Computed values

We ran DFT-PBEsol on the rubidium silver gold chloride Rb3Ag2AuCl6 (C2/m) and found that its average electron effective mass is 0.64 m₀.

We ran DFT-r2SCAN on SnGe6C (P3m1) ([0001] axis strained uniaxially by +1.5%) and found that its electronic DOS in a window of about ±0.2 eV centered on the Fermi energy is 0.164 states/eV per atom, its strain energy is 2.637 meV per atom and its axial stress under uniaxial loading (tensile positive) is 2.546 GPa.

We ran r2SCAN+SOC on TiNb2RuN4 (Pmm2) and found that its formation enthalpy is -1.0 eV/atom.

We ran DFT (LDA) on ZnMgCs2STe2 (Cm) (remark: doubtful) and found that its average electron effective mass is 0.23 m₀.

We ran HSE06+D3(BJ) on β-V2O5 (P21/m) (-2.4% biaxial strain in the (001) plane) and found that its volume is 11 Å3/atom. Experiment gives unstrained V2O5 (Pmmn) a volume of 12.65 Å³/atom (diffraction).

When Cs3Fr3H2F4 (C2/m) is calculated with DFT-r2SCAN, the static k value is 9.

We ran BLYP on the cesium magnesium iodide Cs2MgI4 (I4/mmm) (remark: doubtful) and found that its hole effective mass m_h* harmonically averaged over directions is 2.058 m₀.

When Ga2Al3P4As (Imm2) (+2.4% biaxial strain in the (010) plane, other dimensions held) is calculated with DFT-HSE06, the calculated band gap E_g is 2.1 eV.

We ran DFT-HSE06 on the tin tungsten oxide SnWO5 (Amm2) and found that its formation enthalpy is -1.8 eV/atom.

We ran r2SCAN+D3(BJ) on the calcium hafnium sulfide Ca6HfS8 (Fm-3m) and found that its volume is 24 Å3/atom.

We ran PET-OMAD-S (machine-learned potential) on BAl4AsSb4 (R3m) and found that its formation enthalpy is 0.1 eV/atom.

We ran AM05 on the nickel gallium phosphide NiGaP (F-43m) and found that its volume is 14 Å3/atom.

When Mg3Zn2STe4 (Cm) is calculated with DFT-PBEsol, the volume is 29 Å3/atom.

When HfSiC2 (P6_3mc) is calculated with DFT-r2SCAN, the calculated band gap E_g is 1.4 eV.

When Sn3STe5 (P3m1) is calculated with rVV10, the volume is 31 Å3/atom.

When Ru2FeLaSr2O9 (P-3m1) is calculated with r2SCAN+rVV10, the magnetic moment per atom is 0.6 μ_B/atom.